DFT results

Formula, Symmetry, System, Theory, Result, measured
Br1 In1 Sb2 Se4, C2/m, -, "HSE06, corrected for spin-orbit coupling", calculated band-gap energy 1.63 eV, band gap 1.35 eV (UV-vis diffuse reflectance)
fluorite-type LaH2, Fm-3m, -, r2SCAN, atomic volume 15.2 Å³/atom, volume 15.09 Å³/atom (diffraction)
RuIn3, P42/mnm, -, PBEsol, atomic volume 22.1 Å³/atom, -
Cd1 Se4 Sn1 Tl2, I-42m, geometry optimized at the r²SCAN+rVV10 level, mTASK, calculated direct band gap 1.91 eV, band gap 1.39 eV (optical)
B6 Gd1, Pm-3m, -, r2SCAN, elastic modulus C44 54.5 GPa; elastic modulus C66 54.5 GPa, "C44 42 GPa (single crystal, 200 K, ultrasonic)"
Au2 Lu1, I4/mmm, -, PBEsol, a-axis lattice constant 3.616 Å; cell length c 8.843 Å, "a = 3.623, c = 8.875 Å (MoSi2 type)"
3C-SiC, F-43m, -, r2SCAN, elastic modulus C66 263 GPa, -
Al2SiO4(OH)2, Pnma, -, revPBE, a-axis lattice constant 9.097 Å; cell parameter along the b axis 8.713 Å; cell length c 4.757 Å, -
K2 Te1, Fm-3m, geometry optimized at the r²SCAN+rVV10 level, HISS, calculated band-gap energy 3.27 eV, -
GaF3, R-3c, -, revPBE, a-axis lattice constant 5.230 Å; cell length c 13.354 Å, "a = 5.012, c = 12.99 Å (293 K, diffraction)"
MgGa2S4, C2/c, -, r2SCAN+D3, a-axis lattice constant 12.714 Å; cell parameter along the b axis 22.509 Å; cell length c 6.379 Å; angle between the a and c axes 108.68 °, -
Gd1 Rh2 Si2, I4/mmm, -, BLYP, a-axis lattice constant 4.147 Å; cell length c 10.164 Å, "a = 4.042, c = 9.986 Å (ThCr2Si2-type tetragonal, powder X-ray diffraction)"
Cl1 O1 Ti1, Pmmn, -, SCAN, a-axis lattice constant 3.376 Å; cell parameter along the b axis 3.759 Å; cell length c 8.208 Å, "a = 3.354 Å (295 K, powder X-ray Rietveld refinement, on the paper's own axes)"
Co3Al2Si3O12, Ia-3d, -, optB86b-vdW, compression modulus 176 GPa, -
blythite (Mn5Si3O12), -, -, r2SCAN+rVV10, magnetic moment per atom 1.15 μB per atom, -
orthorhombic ZnGeN2, Pna2_1, -, revTPSS, a-axis lattice constant 5.480 Å; cell parameter along the b axis 6.467 Å; cell length c 5.221 Å, "a = 5.467, b = 6.446, c = 5.191 Å (powder XRD, on the paper's own axes)"
cubic KZnF3, -, -, HSE06, clamped-ion dielectric permittivity ε(∞) 2.18, "electronic permittivity 2.17 (single crystal, infrared reflectivity at room temperature)"
Fe2 Ge3, P-4c2, -, MS2, formation energy from the elements -0.11 eV per atom, -
paraelectric SbSI, Pnma, geometry optimized at the r²SCAN+rVV10 level, LC-ωPBE, calculated band-gap energy 6.48 eV, "optical gap 1.95 eV (paraelectric, 300 K, optical absorption edge)"
Nd2Zr2O7, Fd-3m, -, MS2, a-axis lattice constant 10.669 Å, "a = 10.66 Å (pyrochlore, single crystal, 6 K, neutron diffraction)"
thenardite-type Cd2SiO4, -, -, rVV10, orientation-averaged shear modulus G 40.3 GPa; E (polycrystalline average) 108 GPa; effective isotropic Poisson ratio 0.347; elastic modulus C11 180 GPa; elastic modulus C12 65.8 GPa; elastic modulus C13 125 GPa, -
Cd3 Cs2 Te4, Ibam, geometry optimized at the r²SCAN+rVV10 level, PBEsol-1/2, calculated direct band gap 2.81 eV, band gap 2.45 eV (direct)
AlB2-type TaB2, -, -, r2SCAN, orientation-averaged shear modulus G 205 GPa; E (polycrystalline average) 506 GPa; effective isotropic Poisson ratio 0.235; elastic modulus C11 622 GPa; elastic modulus C12 148 GPa; elastic modulus C13 220 GPa, "shear modulus 228 GPa (powder), Young's modulus 550 GPa"
AlTi4N3 MAX phase, -, -, LDA, orientation-averaged shear modulus G 168 GPa; E (polycrystalline average) 403 GPa; effective isotropic Poisson ratio 0.201; elastic modulus C11 455 GPa; elastic modulus C12 118 GPa; elastic modulus C13 120 GPa, "shear modulus 127 GPa (polycrystal, under 1 vol% TiN), Young's modulus 310 GPa, Poisson's ratio 0.22"